Simulation summary

[r2SCAN] BeAg2SnTe4 (I-4): density = 5.844 g/cc, avg. NN distance rNN = 2.584 Å, cell length a = 6.347 Å, c = 12.05 Å, mean bond length at the Ag site for 4-fold coordination = 2.793 Å
[r2SCAN] Zn3SSeTe (Imm2): density = 5.129 g/cc, avg. NN distance rNN = 2.446 Å, cell length a = 4.062 Å, b-axis lattice constant = 4.063 Å, c = 17.06 Å, ⟨d⟩ from the Zn site to its 4 NNs = 2.482 Å
[r2SCAN] Y2Ru4Ge2AsP (Amm2): density = 8.116 g/cc, avg. NN distance rNN = 2.517 Å, cell length a = 5.898 Å, b-axis lattice constant = 5.891 Å, c = 9.814 Å, mean bond length at the P site for 5-fold coordination = 2.354 Å
[r2SCAN] trigonal YSc4AlN6 (P-3m1): density = 4.591 g/cc, avg. NN distance rNN = 2.238 Å, cell length a = 3.190 Å, c = 15.59 Å, ⟨d⟩ from the Al site to its 6 NNs = 2.155 Å
[r2SCAN] tetragonal La4Co3IrGe4 (I-42m): density = 7.916 g/cc, avg. NN distance rNN = 2.634 Å, cell length a = 6.013 Å, c = 14.10 Å, mean bond length at the Co site for 4-fold coordination = 2.450 Å, mean bond length at the Ir site for 4-fold coordination = 2.537 Å
[r2SCAN] HfOsIrAl (F-43m): density = 15.91 g/cc, avg. NN distance rNN = 2.711 Å, cell length a = 6.261 Å, ⟨d⟩ from the Hf site to its 8 NNs = 2.711 Å
[r2SCAN] YZn2Al2 (I4/mmm): density = 5.009 g/cc, avg. NN distance rNN = 2.595 Å, cell length a = 4.079 Å, c = 10.91 Å, ⟨d⟩ from the Y site to its 16 NNs = 3.262 Å
[r2SCAN] RbTe (Pbam): density = 4.393 g/cc, avg. NN distance rNN = 3.226 Å, cell length a = 5.886 Å, b-axis lattice constant = 11.20 Å, c = 4.889 Å, mean bond length at the Rb site for 11-fold coordination = 3.822 Å [expt.: a = 11.151, b = 5.854, c = 4.821 Å (Rietveld refinement of powder diffraction data, on the paper's own axes)]
[r2SCAN] rhombohedral LaAuO2 (R-3m): density = 7.875 g/cc, avg. NN distance rNN = 2.112 Å, cell length a = 3.882 Å, c = 17.83 Å, first-shell ⟨d⟩ at the O site = 2.001 Å
[r2SCAN] monoclinic La2C2N4IBr (Pm): density = 5.226 g/cc, avg. NN distance rNN = 1.904 Å, cell length a = 5.441 Å, b-axis lattice constant = 4.140 Å, c = 8.071 Å, β (conventional cell) = 99.23 deg
[r2SCAN] tetragonal SrAu2Te2 (I4/mmm): density = 9.025 g/cc, avg. NN distance rNN = 3.031 Å, cell length a = 4.232 Å, c = 15.14 Å, ⟨d⟩ from the Au site to its 8 NNs = 2.956 Å
[r2SCAN] tetragonal AgCd (P4/mmm): density = 9.773 g/cc, avg. NN distance rNN = 2.943 Å, cell length a = 3.068 Å, c = 3.975 Å, ⟨d⟩ from the Ag site to its 12 NNs = 2.984 Å
[r2SCAN] ZnSiO3 (P-1): density = 3.788 g/cc, avg. NN distance rNN = 1.706 Å, cell length a = 4.910 Å, b-axis lattice constant = 5.193 Å, c = 5.672 Å, ⟨d⟩ from the Si site to its 5 NNs = 1.727 Å [expt.: ZnSiO3 (amorphous): density = 3.86 g/cm³ (glass)]
[PBEsol] tetragonal LaEr2Ga (P4/mmm): density = 8.191 g/cc, avg. NN distance rNN = 3.157 Å, cell length a = 3.517 Å, c = 8.900 Å, ⟨d⟩ from the Ga site to its 12 NNs = 3.197 Å
[r2SCAN] TiV2 (Cmmm): density = 5.696 g/cc, avg. NN distance rNN = 2.561 Å, cell length a = 4.343 Å, b-axis lattice constant = 13.14 Å, c = 3.060 Å, first-shell ⟨d⟩ at the V site = 2.691 Å
[r2SCAN] monoclinic In2Al2N3Sb (Cm): density = 5.389 g/cc, avg. NN distance rNN = 2.043 Å, cell length a = 10.96 Å, b-axis lattice constant = 3.362 Å, c = 7.504 Å, β (conventional cell) = 94.52 deg
[PBEsol] Ge5S2Se3 (I4/mmm): density = 5.372 g/cc, avg. NN distance rNN = 2.682 Å, cell length a = 3.876 Å, c = 27.33 Å, ⟨d⟩ from the Ge site to its 6 NNs = 2.738 Å
[HSE06] AcY2Tl3Te6 (C2/m): density = 6.700 g/cc, avg. NN distance rNN = 3.203 Å, cell length a = 7.918 Å, b-axis lattice constant = 13.69 Å, c = 8.573 Å, β (conventional cell) = 107.9 deg
[r2SCAN] orthorhombic Ca2Pt2Ga (Immm): density = 8.496 g/cc, avg. NN distance rNN = 2.751 Å, cell length a = 4.194 Å, b-axis lattice constant = 5.667 Å, c = 8.881 Å, ⟨d⟩ from the Ga site to its 4 NNs = 2.547 Å
[HSE06] Rb4Li2BiSb (Amm2): density = 3.508 g/cc, avg. NN distance rNN = 3.228 Å, cell length a = 6.570 Å, b-axis lattice constant = 11.17 Å, c = 8.853 Å, mean bond length at the Bi site for 2-fold coordination = 2.749 Å
[r2SCAN] orthorhombic Cd3MoN4 (Pmn2_1): density = 6.667 g/cc, avg. NN distance rNN = 2.007 Å, cell length a = 6.981 Å, b-axis lattice constant = 6.068 Å, c = 5.752 Å, ⟨d⟩ from the Cd site to its 4 NNs = 2.255 Å
[r2SCAN+D3(BJ)] hexagonal HfSSe (P6_3mc): density = 6.668 g/cc, avg. NN distance rNN = 2.583 Å, cell length a = 3.690 Å, c = 12.23 Å, ⟨d⟩ from the Hf site to its 6 NNs = 2.604 Å
[r2SCAN] D03 Fe3Si, -3.6% uniaxial strain along [110]: density = 7.250 g/cc, avg. NN distance rNN = 2.441 Å, minimum distance from Fe to its nearest neighbors = 2.440 Å, longest Fe–neighbour distance in the first coordination sphere = 2.455 Å, average lateral strain = 2.326 % [expt.: unstrained Fe3Si (gupeiite, Fm-3m): density = 7.15 g/cm³]
[r2SCAN] tetragonal K2CdO2 (I4/mmm): density = 3.470 g/cc, avg. NN distance rNN = 2.251 Å, cell length a = 3.875 Å, c = 14.19 Å, ⟨d⟩ from the K site to its 5 NNs = 2.759 Å
[r2SCAN] MgAu2SnSSe3 (Cm): density = 6.438 g/cc, avg. NN distance rNN = 2.457 Å, cell length a = 8.345 Å, b-axis lattice constant = 8.361 Å, c = 7.257 Å, β (conventional cell) = 124.8 deg
[r2SCAN] orthorhombic YGaAl2N4 (Pmm2): density = 4.529 g/cc, avg. NN distance rNN = 1.960 Å, cell length a = 3.266 Å, b-axis lattice constant = 6.660 Å, c = 4.528 Å, ⟨d⟩ from the Y site to its 4 NNs = 2.218 Å
[r2SCAN] orthorhombic ordered Cd0.5Hg0.5Te (Pmm2): density = 6.669 g/cc, avg. NN distance rNN = 2.841 Å, cell length a = 4.646 Å, b-axis lattice constant = 4.646 Å, c = 19.66 Å, ⟨d⟩ from the Hg site to its 4 NNs = 2.846 Å
[r2SCAN] orthorhombic CaHN (Pnma): density = 2.699 g/cc, avg. NN distance rNN = 1.480 Å, cell length a = 6.997 Å, b-axis lattice constant = 3.674 Å, c = 5.274 Å, ⟨d⟩ from the Ca site to its 8 NNs = 2.480 Å
[HSE06] tetragonal Ba2Ag2SeTeBr2 (P4mm): density = 5.935 g/cc, avg. NN distance rNN = 3.035 Å, cell length a = 4.897 Å, c = 9.998 Å, ⟨d⟩ from the Br site to its 4 NNs = 3.211 Å
[r2SCAN] orthorhombic TiCuZnGa (Pmmm): density = 7.231 g/cc, avg. NN distance rNN = 2.675 Å, cell length a = 3.748 Å, b-axis lattice constant = 3.818 Å, c = 3.957 Å, ⟨d⟩ from the Cu site to its 12 NNs = 2.716 Å
[r2SCAN] tetragonal Mg2Ga (P4/nmm): density = 3.187 g/cc, avg. NN distance rNN = 2.769 Å, cell length a = 4.108 Å, c = 7.307 Å, ⟨d⟩ from the Ga site to its 9 NNs = 2.887 Å [expt.: Mg2Ga (P-62c): density = 3.25 g/cm³ (single crystal, X-ray density)]
[rVV10] monoclinic GaIBr (C2/m): density = 4.150 g/cc, avg. NN distance rNN = 2.524 Å, cell length a = 10.54 Å, b-axis lattice constant = 8.194 Å, c = 5.213 Å, β (conventional cell) = 100.7 deg